First-principles data

Calculations on WFeZn₂ intermetallic (space group P4/mmm) with GGA-PBEsol yield a density of states within about 0.2 eV of the Fermi level of 0.484 states/eV per atom, a mean Fermi velocity of 4.661 10⁵ m/s, a spin polarisation near the Fermi level of -4.33 % and a largest spin moment on one atom of 2.504 μB.

With optB88-vdW, we obtain for γ-InSe (space group R3m) (+1% uniaxial strain along [0001]) a calculated smallest direct gap of 0.182 eV. As measured, unstrained InSe (rhombohedral, R3m) has a smallest direct gap of 1.35 eV.

With B3LYP, we obtain for GeSi2N4 (space group Pm) a calculated smallest direct gap of 5.619 eV.

Calculations on MgZnO2 (space group P3m1) (P3m1 order with 33% unlike pairs) with r²SCAN (remark: doubtful: it includes the strain energy of another functional's geometry) yield an energy of formation of -2.28 eV per atom.

With GGA-PBE, we obtain for Ag₃Cu₃Sn₂ intermetallic (space group Pm) (+1% strain applied along the [001] axis) a density of states within about 0.2 eV of the Fermi level of 0.259 states/eV per atom, an energy relative to the unstrained cell of 0.200 meV/atom and a uniaxial stress, positive in tension of 0.466 GPa.

With MACE-MPA-0+D3(BJ) (machine-learned potential), we obtain for NaBH₈O₇ (space group P-1) (-1% equibiaxial strain in (001)) a volume of 8.6 Å³ per atom. Experimentally, unstrained NaBH8O7 (P-1) has a volume of 8.69 Å³/atom (diffraction).

Calculations on SnGeO₄ (space group Cmmm) (+2% equibiaxial strain in (001)) with rigid-ion Morse (force field) (remark: without LO-TO splitting) yield a top optical phonon of 872 cm⁻¹.

With PET-OMat-S (machine-learned potential), we obtain for InBNP (space group P3m1) (at 4 gigapascals) (remark: without LO-TO splitting) a top optical phonon of 947 cm⁻¹.